Ni5PtFe2 (Pmmm), ε_biax = -1% in the (001) plane
functional: PET-OMat-S (machine-learned potential)
elastic strain energy: 1.815 meV atom⁻¹
average in-plane normal stress (+ tensile, − compressive): -2.523 GPa

Zn2PCl (P3m1)
functional: MACE-MPA-0+D3(BJ) (machine-learned potential)
mean atomic volume: 22.3 Å3/atom

Cd3F2Br4 (I4/mmm), ε_biax = +0.8% in the (001) plane
functional: HSE06@PBE
calculated band-gap energy: 2.94 eV

Si3CGe2 (P3m1)
functional: DFT-LDA
near-Fermi-level density of states (DOS, window half-width ≈ 0.2 eV): 0.137 states/eV per atom

SnPbO3 (P4mm)
functional: HSEsol
calculated E_g^dir: 3.301 eV
measured: SnPbO3 (Fd-3m): band gap = 2.8 eV (powder, UV-vis diffuse reflectance)

CdAs2 (I4122), ε_biax = +3% in the (001) plane
functional: DFT (PBEsol)
lattice strain Δd/d_0 of the (001) planes: -2.310 %

Sn3Ge5 (P3m1)
functional: SevenNet-l3i5 (machine-learned potential)
heat of formation: 0.05 eV atom⁻¹

Pd2Co5Ni (P3m1), ε_biax = +1.5% in the (0001) plane
functional: MACE-MPA-0 (machine-learned potential)
elastic strain energy: 6.171 meV atom⁻¹
average in-plane normal stress (+ tensile, − compressive): 5.180 GPa

TaLuN2F2 (P-4m2)
functional: DFT (PBE)
a: 3.619 Å
c: 5.524 Å
mass density: 9.683 g/cm3

Al4Cu2W3 (C222)
functional: MACE-MPA-0 (machine-learned potential)
heat of formation: 0.18 eV atom⁻¹

HfTaGa4 (Pmmm)
functional: DFT (PBE)
calculated band-gap energy: 0.00 eV

Cu3Ni (Pmmm)
functional: DFT-LDA
remark: doubtful
near-Fermi-level density of states (DOS, window half-width ≈ 0.2 eV): 0.514 states/eV per atom

HfSiO4 (Cmmm), ε_biax = -1.2% in the (100) plane
functional: DFT (PBE)
maximum distance from Si to its first-shell neighbors: 1.870 Å
lattice strain Δd/d_0 of the (100) planes: 0.652 %

La2YLuO6 (P21/c), +1% biaxial strain in the (001) plane
functional: DFT (PBE)
calculated E_g^dir: 4.390 eV

NbMo3N4 (P-6m2), +1% biaxial strain in the (10-10) plane
functional: PET-OMat-S (machine-learned potential)
elastic strain energy: 4.613 meV atom⁻¹
average in-plane normal stress (+ tensile, − compressive): 6.964 GPa

VPO5 (P4/n)
functional: DFT (PBEsol)
mean atomic volume: 11.5 Å3/atom
measured: VPO5 (Pnma): volume = 11.87 Å³/atom (diffraction)